beta-K2SO4-type Tl2SeO4: calculated and measured properties

Formation energy. Calculations give -1.028 eV/atom with LAK, -0.853 eV/atom with r2SCAN, corrected for spin-orbit coupling, -0.968 eV/atom with r2SCAN+D4, -0.933 eV/atom with r2SCAN+rVV10, -0.9 eV/atom with r2SCANh, -0.882 eV/atom with optB86b-vdW, -0.897 eV/atom with SCAN, -0.936 eV/atom with vdW-DF2, -0.832 eV/atom with vdW-DF-cx, -0.884 eV/atom with rVV10, -0.874 eV/atom with rev-vdW-DF2, -0.818 eV/atom with HSE06, -0.908 eV/atom with r2SCAN and -0.919 eV/atom with optB88-vdW. Measurements give -151 kcal/mol, or -0.935 eV/atom (formation enthalpy, 298 K).

Volume. Calculations give 18.49 Å³/atom with vdW-DF-cx, 18.99 Å³/atom with r2SCANh, 20.28 Å³/atom with HSE06, 18.59 Å³/atom with SCAN, 18.91 Å³/atom with optB88-vdW, 18.9 Å³/atom with rVV10, 18.68 Å³/atom with optB86b-vdW, 19.43 Å³/atom with LAK, 18.87 Å³/atom with rev-vdW-DF2, 18.91 Å³/atom with r2SCAN, 18.09 Å³/atom with r2SCAN+rVV10, 18.43 Å³/atom with r2SCAN+D4, 20.76 Å³/atom with vdW-DF2 and 18.63 Å³/atom with vdW-DF3-opt2. Experiment gives 18.91 Å³/atom (diffraction) and 18.84 Å³/atom (291 K, diffraction).

Density. Calculations give 7.23 g/cm³ with r2SCAN+rVV10, 6.92 g/cm³ with r2SCAN and 6.45 g/cm³ with HSE06. In the lab it is 7.043 g/cm³, 6.875 g/cm³ (orthorhombic, 298 K) and 6.88 g/cm³ (orthorhombic).